Computed values

cubic strontium manganite by PBEsol => net spin moment 0.60 μB per atom
orthorhombic Mn2TaB4 (Immm), C at the B position (3-fold site), 1 in 20 by r2SCAN (remark: doubtful) => substitution energy 2.22 eV
tetragonal CdSiP2 (cadmium silicon phosphide) (I-42d), Cr at the Cd position, 1 in 10 by B3LYP => calculated largest spacing between adjacent energy levels near the Fermi level 2.145 eV, calculated E_gap (HOMO-LUMO) 2.145 eV, net magnetic moment of the simulation cell (spin only) 4 μB, maximum spin magnetic moment on a single atom 3.555 μB; vs experiment: undoped CdSiP2 (I-42d): band gap 2.2 eV
monoclinic V2WNbO8 (Cm), Cl at the O position (site 4 of 8), 1 in 24 by HSE03 => net magnetic moment of the simulation cell (spin only) 16 μB, maximum spin magnetic moment on a single atom 2.046 μB
AgInSn3 (C2/m), (110) surface, 12.7 Å film by r2SCAN => work function φ 4.21 eV
trigonal Ga2In2PSb3 (P3m1), neutral P interstitial, 32-atom cell by HSE06 => calculated E_gap (HOMO-LUMO) 0.000 eV
ordered Mg0.2Cd0.8Se, (010)-oriented film, about 9 Å thick ({110} on the underlying cubic axes), with S for the outermost Se by r2SCAN => E_vac − E_CBM 4.07 eV
RuO2 (P42/mnm), (110) surface, 9.5 Å film by HSEsol => calculated Eg 0.00 eV; vs experiment: bulk RuO2 (P42/mnm): band gap 0 eV (a metal, no gap)